Calculated properties

As measured, Ti (P63/mmc) has a work function of 4.33 eV (approximate). GGA-PBEsol gives the (110) facet of face-centered cubic Ti (22.9 Å film) a work function φ of 3.39 eV. WC gives the (010) surface of Cs4NF (C2/m) (6.8 Å film) (remark: doubtful: the pseudopotential, basis or grid may have caused an error) a work function φ of 0.39 eV. PET-MAD-S 1.6 (machine-learned potential) gives the (010) facet of monoclinic MgSb2 (#11) (10.1 Å film) a specific surface energy of 0.38 J/m2. GGA-PBEsol gives O_Ge in rhombohedral ordered Si0.5Ge0.5 (#166) (1 in 14) (remark: doubtful) a substitution energy of -1.08 eV. WC predicts that CrMnO4 (P21/m) has a largest on-site spin moment of 2.753 μB. GGA-PBEsol predicts that the (010) facet of orthorhombic NaLiAl2Se4 (#20) (9.6 Å film) has a specific surface energy of 0.94 J/m2. GGA-PBE predicts that neutral Al_Ga in trigonal ordered Ga0.5Al0.5N (#156) (36-atom cell) has a calculated widest gap in the density of states around EF of 2.801 eV and a calculated E_gap (HOMO-LUMO) of 2.801 eV. r²SCAN predicts that neutral V_Si (site 3 of 3) in rhombohedral Si5P6O25 (#148) (36-atom cell) has a net magnetic moment of the simulation cell (spin only) of 4 μB and a largest on-site spin moment of 0.664 μB. PET-OMat-S+D3(BJ) (machine-learned potential) predicts that a 2D form of monoclinic ordered W0.5Mo0.5S2 (#8) (1 layer) has a cleaving energy of 0.50 J/m2. PET-MAD-S 1.6 (machine-learned potential) gives a neutral P-on-As antisite (site 3 of 5) in Ga7PAs5Sb (Cm) (42-atom cell, from the pure elements) an energy of formation of -0.05 eV. HSEsol predicts that the (010) facet of monoclinic Ge2BiSbTe5 (#8) (9.1 Å film) (remark: doubtful) has a conduction band minimum below the vacuum level of 4.55 eV. GGA-PBEsol predicts that the (001) surface of TaW2 (Fmmm) (20.2 Å film) has a specific surface energy of 3.50 J/m2. GGA-PBE gives the (110) facet of tetragonal Ti2HfCN2 (#139) (6.6 Å film) a DOS near EF (about ±0.2 eV) of 0.291 states/eV per atom. GGA-PBE predicts that the (11-20) facet of trigonal CdZnSeTe (#156) (6.5 Å film) has a specific surface energy of 0.23 J/m2. LDA predicts that a (110) film of Li (about 7 Å thick, with Ca for the outermost Li) has a DOS near EF (about ±0.2 eV) of 1.370 states/eV per atom. PBEsol+D3(BJ) gives monoclinic Cd3HgTeS3 (#8) (remark: doubtful: it includes the strain energy of another functional's geometry) a heat of formation of -0.45 eV atom⁻¹. GGA-PBEsol gives the (100) facet of orthorhombic Fe2Co (#69) (4.2 Å film) a total magnetic moment per atom of 2.46 Bohr magnetons per atom. GGA-PBE predicts that Cd_Ga in trigonal GaAlB2N4 (#156) (1 in 4) (remark: doubtful) has a net magnetic moment of the simulation cell (spin only) of 0.003 μB and a largest on-site spin moment of 0.000 μB. SCAN gives trigonal GaBP2 (#156) a CBM effective mass of 0.32 m_0. r²SCAN+D3(BJ)-ATM gives neutral V_Te (site 2 of 2) in a sheet of MoSeTe (36-atom cell) (remark: doubtful) an ionisation energy of 5.11 eV. AM05 predicts that BaGa2Au3 (P-3m1) (remark: doubtful: it includes the strain energy of another functional's geometry) has a heat of formation of -0.47 eV atom⁻¹. MACE-MPA-0+D3(BJ) (machine-learned potential) predicts that neutral V_Y in rhombohedral Y2O3 (#167) (30-atom cell, O-rich) has an energy of formation of 3.47 eV. LAK gives Ca substituting for Sr (12-fold site) in Ruddlesden–Popper Sr3Ti2O7 (I4/mmm) (1 in 6) (remark: doubtful: it includes the strain energy of another functional's geometry) a substitution energy of 0.47 eV. PBE0 gives Pb_Sn in orthorhombic Sr2SnS4 (#40) (1 in 4) a calculated widest gap in the density of states around EF of 3.547 eV and a calculated E_gap (HOMO-LUMO) of 3.547 eV. GGA-PBE predicts that neutral Sn_Si (next to 4 Si) in cubic ordered Sn0.125Si0.875 (#215) (32-atom cell, Si-rich) has an energy of formation of -0.26 eV. GFN1-xTB (tight binding) gives a neutral Ge-on-C antisite in Si2CGe (P3m1) (36-atom cell) a DOS near EF (about ±0.4 eV) of 0.104 states/eV per atom. Experimentally, bulk Sn3N4 (Fd-3m) has a band gap of 1.6 eV (powder, soft X-ray absorption and emission spectroscopy). HSE06 gives the (0001) facet of beta-Sn3N4 (8.6 Å film) a calculated bandgap energy of 1.05 eV. GGA-PBE predicts that Ag_Zn in trigonal Cd3ZnS2Se2 (#156) (1 in 4) (remark: doubtful: it includes the strain energy of another functional's geometry) has a substitution energy of 1.71 eV. MACE-MPA-0+D3(BJ) (machine-learned potential) gives monoclinic SnGeSi4O12 (#5) a mean atomic volume of 13.6 Å3/atom. HSE06@PBE predicts that the (010) facet of monoclinic BaPSe3 (#14) (8.1 Å film) (remark: doubtful: the step to a band edge, which was taken from another method's bands, may not hold here) has a conduction band minimum below the vacuum level of 4.26 eV. LDA gives the (11-20) facet of rhombohedral NiGe (#166) (7.0 Å film) a work function φ of 4.62 eV. GFN1-xTB (tight binding) gives Ga_Ge (site 2 of 4) in tetragonal Ge3C (#115) (4.17% Ga) a DOS near EF (about ±0.4 eV) of 0.101 states/eV per atom.